DFT results

| compound | symmetry | experiment | method | result |
|---|---|---|---|---|
| 3R-InSe | - | electron mass = 0.141 m_e (γ, in the basal plane, cyclotron resonance) | r²SCAN+rVV10 | average electron effective mass 0.12 m0 |
| BaGaSnH | P3m1 | - | r²SCAN with spin-orbit coupling | Rashba parameter at the VBM (r2SCAN) 0.01 eV Å; valley splitting energy at the top of the valence band with the r2SCAN meta-GGA 0.000 meV |
| AcB3S6 | R3 | - | time-dependent LDA | main EELS peak energy (TDDFT) 24.1 eV |
| YZnPS | P3m1 | - | G0W0@r²SCAN | smallest direct energy gap from single-shot GW with r²SCAN orbitals and eigenvalues 2.89 eV; offset of the smallest direct gap above the band gap in G0W0 starting from r2SCAN 0.91 eV |
| Na3AgSe2 | P-4m2 | - | HSE06 hybrid DFT | theoretical electronic band gap 1.94 eV |
| Mg2OsH6 | Fm-3m | - | HSE06 hybrid DFT | theoretical electronic band gap 4.70 eV |
| LaI2 | I4/mmm | volume = 35.81 Å³/atom (diffraction) | r2SCAN meta-GGA | average volume per atom 38.3 A^3/atom |
| CuS | F-43m | CuS (phase not stated): superconducting temperature = 1.6 K (zero magnetic field) | anisotropic Eliashberg theory in PBEsol | superconducting critical temperature T_c (anisotropic Migdal–Eliashberg) 1.6 K |